{"formula": "AlFr2Te3O12", "sg": "R-3m", "xc": "r²SCAN", "3p-projected electron count per Al site in the occupied bands": 0.7, "normalized first moment of the occupied Al 3p projected density of states about EF [eV]": -4.34, "5s-projected electron count per Te site in the occupied bands": 0.7, "normalized first moment of the occupied Te 5s projected density of states about EF [eV]": -9.94, "5p-projected electron count per Te site in the occupied bands": 1.3, "normalized first moment of the occupied Te 5p projected density of states about EF [eV]": -5.77}
{"formula": "BiLaBa2O6", "sg": "C2/m", "observed": "band gap = 1.6 eV (optical absorption), optical gap = 1.77 eV (monoclinic double perovskite, powder, diffuse reflectance)", "xc": "GW (G0W0 from r2SCAN)", "theoretical smallest direct gap [eV]": 4.10, "QP weight at the VBM": 0.75, "quasiparticle renormalization factor Z at the CBM": 0.80, "theoretical band gap with SOC [eV]": 3.87, "theoretical lowest direct energy gap with spin–orbit effects [eV]": 4.14}
{"formula": "Fe3Co", "sg": "C2/m", "xc": "r²SCAN", "⟨q_Bader⟩(Fe) [e]": 0.06, "⟨q_Bader⟩(Co) [e]": -0.19}
{"formula": "Ga2In4Ca", "sg": "P4/nbm", "xc": "r²SCAN", "⟨q_Bader⟩(Ca) [e]": 1.39, "⟨q_Bader⟩(In) [e]": -0.07, "⟨q_Bader⟩(Ga) [e]": -0.56}
{"formula": "La2Pt6SnB", "sg": "R-3m", "xc": "r²SCAN", "heat of formation [eV per atom]": -0.92}
{"formula": "NbTaSe4", "sg": "P-6m2", "xc": "r2SCAN+rVV10", "heat of formation [eV per atom]": -0.97}
{"formula": "CrLi2NaF6", "sg": "R3", "xc": "r2SCAN+U", "electron band mass [m₀]": 21.00}
{"formula": "Pt2LiNa2O6", "sg": "C2/m", "xc": "r²SCAN", "⟨q_Bader⟩(Na) [e]": 0.88, "⟨q_Bader⟩(Li) [e]": 0.90, "⟨q_Bader⟩(Pt) [e]": 1.66, "⟨q_Bader⟩(O) [e]": -1.00}
{"formula": "NaTlCO3", "sg": "C2/m", "xc": "HSE06", "theoretical band gap [eV]": 2.90}
{"formula": "La2Mn3CuGe4", "sg": "P-4m2", "xc": "r²SCAN", "5d-projected electron count per La site in the occupied bands": 2.2, "normalized first moment of the occupied La 5d projected density of states about EF [eV]": -2.69, "4f-projected electron count per La site in the occupied bands": 0.2, "normalized first moment of the occupied La 4f projected density of states about EF [eV]": -1.82, "3d-projected electron count per Mn site in the occupied bands": 5.6, "normalized first moment of the occupied Mn 3d projected density of states about EF [eV]": -3.22}
{"formula": "CoMn7(PO4)12", "sg": "P1", "xc": "r2SCAN+U", "heat of formation [eV per atom]": -2.01}
{"formula": "UTl6O6", "sg": "R-3", "xc": "r²SCAN", "E_above_hull [meV/atom]": 0.0, "cohesive energy [eV per atom]": 4.25, "density [g/cm³]": 9.64, "DFT+SOC formation energy [eV per atom]": -1.512}
{"formula": "NaCs2SbBr6", "sg": "Fm-3m", "xc": "r2SCAN+rVV10", "mean atomic volume [Å3/atom]": 35.5}
{"formula": "Rh4MgCa2P3", "sg": "P-4m2", "xc": "r²SCAN", "C11 [GPa]": 199, "C12 [GPa]": 96.5, "C13 [GPa]": 108, "C33 [GPa]": 199, "C44 [GPa]": 55.5, "C66 [GPa]": 77.9}
{"formula": "GaIrMg2Sr", "sg": "P4/mmm", "xc": "r²SCAN", "mean atomic volume [Å3/atom]": 24.3}
{"formula": "YPd2Ge", "sg": "Pnma", "xc": "r²SCAN", "Y 4d contribution to N(EF) in states per eV per Y atom": 0.44, "Pd 4d contribution to N(EF) in states per eV per Pd atom": 0.16, "Ge 4s contribution to N(EF) in states per eV per Ge atom": 0.017, "Ge 4p contribution to N(EF) in states per eV per Ge atom": 0.36}
{"formula": "La3TiBi5", "sg": "P63/mcm", "xc": "r2SCAN+rVV10", "400–700 nm absorption cross section per volume of a sphere in water in the small-particle limit [μm²/μm³]": 13, "700–1350 nm absorption cross section per volume of a sphere in water in the small-particle limit [μm²/μm³]": 4.7}
{"formula": "Ru3CrP2", "sg": "Pmc2_1", "xc": "r²SCAN", "⟨q_Bader⟩(Cr) [e]": 1.03, "⟨q_Bader⟩(Ru) [e]": -0.07, "⟨q_Bader⟩(P) [e]": -0.41}
{"formula": "Zn2NaRb2F7", "sg": "I4/mmm", "xc": "r²SCAN", "mean atomic volume [Å3/atom]": 14.8}
{"formula": "In5CuSr", "sg": "P4/mmm", "xc": "r²SCAN", "interband ε2 at 0.5 eV": 84, "interband ε2 at 0.75 eV": 63, "interband ε2 at 1 eV": 44, "interband ε2 at 1.25 eV": 37, "interband ε2 at 1.5 eV": 35, "interband ε2 at 2 eV": 19}
{"formula": "Ga5PtIrLa", "sg": "Imm2", "xc": "r²SCAN", "heat of formation [eV per atom]": -0.71}
{"formula": "Cu2KIBrCl", "sg": "P2_1/m", "xc": "HSE06", "theoretical band gap [eV]": 3.41}
{"formula": "C17H15CuNO4", "sg": "P-1", "xc": "r2SCAN+rVV10", "E_above_hull [meV/atom]": 166, "cohesive energy [eV per atom]": 5.15, "density [g/cm³]": 1.66}
{"formula": "Sn2InMg9", "sg": "P4/mmm", "xc": "r²SCAN", "hyperbolic bandwidth [eV]": 0.00, "⟨ε2^inter⟩ (800–2500 nm)": 31}